{"formula": "TiWS2Te2", "sg": "P3m1, trigonal", "xc": "rev-vdW-DF2", "electronic density of states near the Fermi level (within about 0.2 eV) [states/eV per atom]": 0.415}
{"formula": "VW", "sg": "Pm-3m, cubic", "xc": "r2SCAN", "electronic density of states near the Fermi level (within about 0.2 eV) [states/eV per atom]": 0.826, "average Fermi velocity [10⁵ m/s]": 5.723, "direction-averaged Drude plasma frequency [eV]": 7.821, "mean ρ_0 × λ over crystal directions [10⁻¹⁶ Ω m²]": 5.664, "total energy with respect to the Cmmm structure [meV per atom]": -10.79}
{"formula": "TaGeSi", "sg": "F222, orthorhombic", "xc": "HSE06", "electronic density of states near the Fermi level (within about 0.2 eV) [states/eV per atom]": 0.204}
{"formula": "manganese aluminum boride MAB phase", "case": "(001) biaxial strain, ε = +3%", "xc": "PBEsol+SOC", "electronic density of states near the Fermi level (within about 0.2 eV) [states/eV per atom]": 0.574, "maximum atom-resolved spin moment [μ_B]": 0.570, "maximum absolute site-resolved orbital moment m_orb [μ_B]": 0.004, "observed": "unstrained Mn2AlB2 (Cmmm): ordered moment 0.71 μB (for Mn, at 1.6 K, by neutron diffraction)"}
{"formula": "LaCu2Ge2", "sg": "I4/mmm, tetragonal", "xc": "PBEsol", "electronic density of states near the Fermi level (within about 0.2 eV) [states/eV per atom]": 0.284, "direction-averaged Drude plasma frequency [eV]": 5.006, "basal-plane Drude plasma energy ħω_p [eV]": 4.877, "intraband plasma frequency ω_p (E ∥ c) [eV]": 5.254, "mean ρ_0 × λ over crystal directions [10⁻¹⁶ Ω m²]": 15.29, "ρλ figure of merit for basal-plane transport [10⁻¹⁶ Ω m²]": 16.74}
{"formula": "Ge2SiC", "sg": "Pmm2, orthorhombic", "case": "(001) biaxial strain, ε = +1.5%", "xc": "r2SCAN+D3(BJ)-ATM", "electronic density of states near the Fermi level (within about 0.2 eV) [states/eV per atom]": 0.196, "average Fermi velocity [10⁵ m/s]": 9.342}
{"formula": "Ta2WV", "sg": "P4/mmm, tetragonal", "xc": "PBEsol+SOC", "electronic density of states near the Fermi level (within about 0.2 eV) [states/eV per atom]": 1.258, "average Fermi velocity [10⁵ m/s]": 4.512}
{"formula": "WTiMo2C4", "sg": "Pmm2, orthorhombic", "xc": "MS2", "electronic density of states near the Fermi level (within about 0.2 eV) [states/eV per atom]": 0.516}
{"formula": "Ag5In", "sg": "P4/mmm, tetragonal", "xc": "r2SCAN", "electronic density of states near the Fermi level (within about 0.2 eV) [states/eV per atom]": 0.279, "direction-averaged Drude plasma frequency [eV]": 8.158, "basal-plane Drude plasma energy ħω_p [eV]": 8.206, "intraband plasma frequency ω_p (E ∥ c) [eV]": 8.061, "mean ρ_0 × λ over crystal directions [10⁻¹⁶ Ω m²]": 9.960, "ρλ figure of merit for basal-plane transport [10⁻¹⁶ Ω m²]": 9.700}
{"formula": "HfTaMo2", "sg": "P4/mmm, tetragonal", "xc": "TPSS", "electronic density of states near the Fermi level (within about 0.2 eV) [states/eV per atom]": 1.230, "average Fermi velocity [10⁵ m/s]": 4.602}
{"formula": "LaIr2Zn2", "sg": "I4/mmm, tetragonal", "xc": "vdW-DF3-opt2", "electronic density of states near the Fermi level (within about 0.2 eV) [states/eV per atom]": 0.424}
{"formula": "PdAu5", "sg": "Cmmm, orthorhombic", "xc": "HSE06", "electronic density of states near the Fermi level (within about 0.2 eV) [states/eV per atom]": 0.248}
{"formula": "Ta2MoCN2", "sg": "Pm, monoclinic", "xc": "r2SCAN", "electronic density of states near the Fermi level (within about 0.2 eV) [states/eV per atom]": 0.164, "direction-averaged Drude plasma frequency [eV]": 3.184, "mean ρ_0 × λ over crystal directions [10⁻¹⁶ Ω m²]": 29.32}
{"formula": "IrPt2", "sg": "P-3m1, trigonal", "xc": "PBEsol", "electronic density of states near the Fermi level (within about 0.2 eV) [states/eV per atom]": 1.528, "average Fermi velocity [10⁵ m/s]": 4.007, "direction-averaged Drude plasma frequency [eV]": 7.880, "basal-plane Drude plasma energy ħω_p [eV]": 8.023, "intraband plasma frequency ω_p (E ∥ c) [eV]": 7.586, "mean ρ_0 × λ over crystal directions [10⁻¹⁶ Ω m²]": 4.319}
{"formula": "Mg2CoZn2Hg", "sg": "C2/m, monoclinic", "xc": "r2SCAN", "electronic density of states near the Fermi level (within about 0.2 eV) [states/eV per atom]": 0.473}
{"formula": "W3Cr5", "sg": "P4/mmm, tetragonal", "xc": "PBEsol", "electronic density of states near the Fermi level (within about 0.2 eV) [states/eV per atom]": 0.616}
{"formula": "ordered Ta0.6Nb0.4", "sg": "I4/mmm, tetragonal", "xc": "HISS", "electronic density of states near the Fermi level (within about 0.2 eV) [states/eV per atom]": 1.127}
{"formula": "CGeSi8", "sg": "R3m", "xc": "r2SCAN", "electronic density of states near the Fermi level (within about 0.2 eV) [states/eV per atom]": 0.041}
{"formula": "SrAg2GaGe", "sg": "Imm2", "case": "on the lattice of SrZn2GaGe", "xc": "r2SCAN", "electronic density of states near the Fermi level (within about 0.2 eV) [states/eV per atom]": 0.342, "direction-averaged Drude plasma frequency [eV]": 5.000, "mean ρ_0 × λ over crystal directions [10⁻¹⁶ Ω m²]": 16.22}
{"formula": "TiCu2Pt2", "sg": "I4/mmm, tetragonal", "xc": "HSE06", "electronic density of states near the Fermi level (within about 0.2 eV) [states/eV per atom]": 0.344}
{"formula": "K2HfRuO6", "sg": "Fm-3m, cubic", "case": "fixed K2NbRuO6 cell", "xc": "PBEsol", "electronic density of states near the Fermi level (within about 0.2 eV) [states/eV per atom]": 0.465}
{"formula": "Nd2PSb", "sg": "P4/mmm", "case": "on the lattice of La2PSb", "xc": "LDA (VWN)", "electronic density of states near the Fermi level (within about 0.2 eV) [states/eV per atom]": 8.251, "average Fermi velocity [10⁵ m/s]": 0.247, "spin polarization near E_F [%]": 97.73, "maximum atom-resolved spin moment [μ_B]": 3.173}
{"formula": "MoRu2", "sg": "I4/mmm, tetragonal", "xc": "r2SCAN+SOC", "electronic density of states near the Fermi level (within about 0.2 eV) [states/eV per atom]": 1.231, "average Fermi velocity [10⁵ m/s]": 4.356}
{"formula": "MgAg3", "sg": "I4/mmm, tetragonal", "xc": "r2SCAN", "electronic density of states near the Fermi level (within about 0.2 eV) [states/eV per atom]": 0.272, "average Fermi velocity [10⁵ m/s]": 13.62, "direction-averaged Drude plasma frequency [eV]": 8.818, "basal-plane Drude plasma energy ħω_p [eV]": 8.731, "intraband plasma frequency ω_p (E ∥ c) [eV]": 8.991, "mean ρ_0 × λ over crystal directions [10⁻¹⁶ Ω m²]": 8.808}